LDA gives intermetallic SrZn$_{2}$Pd$_{3}$ in No. 191 a theoretical energy gap of 0.00 eV. HISS+SOC predicts that Sr2ZnWO6 in I4/m has a theoretical energy gap of 5.38 eV. HSE03 gives Cu$_{2}$HfP$_{2}$ (copper hafnium phosphide) in No. 164 a theoretical energy gap of 0.00 eV. HSE06 gives CdSb2 in I4122 a theoretical energy gap of 0.37 eV. HSE06 gives SnHgS$_{2}$ (tin mercury sulfide) in No. 164 (remark: doubtful: it relaxed to a cell whose proportions differ from the given one's by over 8%) a theoretical energy gap of 0.51 eV. LDA predicts that NbRuC (niobium ruthenium carbide) in No. 156 has a theoretical energy gap of 0.00 eV. HSE06 predicts that Al$_{2}$Se$_{2}$Te in No. 71 has a theoretical energy gap of 0.41 eV. r²SCAN predicts that ordered CdS$_{0.25}$Se$_{0.25}$Te$_{0.5}$ in No. 121 has a theoretical energy gap of 0.94 eV. HISS+SOC gives RhLiKRbH$_{6}$ in No. 156 a theoretical energy gap of 5.08 eV. HSE06 predicts that SrRh$_{2}$Ge$_{2}$ (strontium rhodium germanide) in No. 139 has a theoretical energy gap of 0.00 eV. LDA predicts that intermetallic Hf$_{2}$Zr$_{4}$Ni$_{3}$Ru$_{3}$ in No. 139 has a theoretical energy gap of 0.00 eV. rVV10 predicts that Ag2SnBr6 in R-3 (at 4 GPa) has a theoretical energy gap of 0.65 eV. PBEsol predicts that ZrTiZnN (zirconium titanium zinc nitride) in No. 10 has a theoretical energy gap of 0.00 eV. PBEsol gives ordered AgTlS$_{1.5}$Se$_{0.5}$ in No. 5 a theoretical energy gap of 0.00 eV. HSE06 gives TiNbSi (titanium niobium silicide) in No. 107 a theoretical energy gap of 0.00 eV. HSE06 gives SrLaIr2P2 in P-3m1 a theoretical energy gap of 0.00 eV. HSE12 gives BaNi2P2 in I4/mmm (+2.4% biaxial strain in the (001) plane) a theoretical energy gap of 0.00 eV. In the lab, unstrained BaNi2P2 (I4/mmm) shows a band gap of 0 eV (a metal, no gap). SCAN+rVV10 predicts that K2TeO4 in I4/mmm has a theoretical energy gap of 1.79 eV. PBEsol predicts that Li2CdPbO4 in I-42m has a theoretical energy gap of 0.71 eV. HSE06 gives ordered Mg$_{0.5}$Zn$_{0.5}$O in No. 115 (under 3 GPa pressure) a theoretical energy gap of 3.63 eV. When Mg0.5Zn0.5O (alloy) is measured, the band gap is 4.5 eV (film, metastable solid solution). TASK gives Sc$_{3}$YO$_{6}$ (scandium yttrium oxide) in No. 156 a theoretical energy gap of 4.53 eV. r²SCAN gives GeGa$_{2}$O$_{4}$ in No. 40 ((010) plane strained biaxially by +1%) a theoretical energy gap of 3.78 eV. optB86b-vdW gives Pt in No. 225 (+2.25% (111) biaxial strain, out-of-plane dimension fixed) a theoretical energy gap of 0.00 eV. When unstrained Pt (Fm-3m) is measured, the band gap is 0 eV (a metal, no gap). HISS+SOC gives Ag2Ni3Zn in P4/mmm (remark: doubtful: it relaxed to a cell whose proportions differ from the given one's by over 8%) a theoretical energy gap of 0.00 eV. PBEsol gives ordered Sc$_{0.75}$Ga$_{0.25}$N in No. 139 (under 5 GPa pressure) a theoretical energy gap of 0.43 eV. PBEsol predicts that alpha-Ta$_{2}$C in No. 164 ((11$\bar{2}$0) plane strained biaxially by +0.8%) has a theoretical energy gap of 0.00 eV. Measurements on unstrained Ta2C (P-3m1) find a band gap of 0 eV (a metal, no gap). HLE17 predicts that SnGaKSeS$_{3}$ in No. 1 (at the lattice parameters of KGaGeSeS$_{3}$) has a theoretical energy gap of 2.52 eV. PBEsol predicts that BaTe (barium telluride) in No. 160 has a theoretical energy gap of 1.50 eV. DD-r²SCANH predicts that ordered BiSeI$_{0.5}$Br$_{0.5}$ in No. 6 (uniaxial strain ∥ [001]: +2.4%, transverse dimensions constant) has a theoretical energy gap of 2.18 eV. HSE06+D3(BJ) predicts that MoOBr$_{2}$Cl$_{2}$ in No. 1 has a theoretical energy gap of 1.60 eV. PBEsol gives intermetallic Ca$_{2}$NiPdIn$_{4}$ in No. 38 a theoretical energy gap of 0.00 eV. HSE06 gives B20 FeSi ((001) plane strained biaxially by +1%) a theoretical energy gap of 1.44 eV. As measured, unstrained FeSi (P213) has a band gap of 0.06 eV (electrical transport).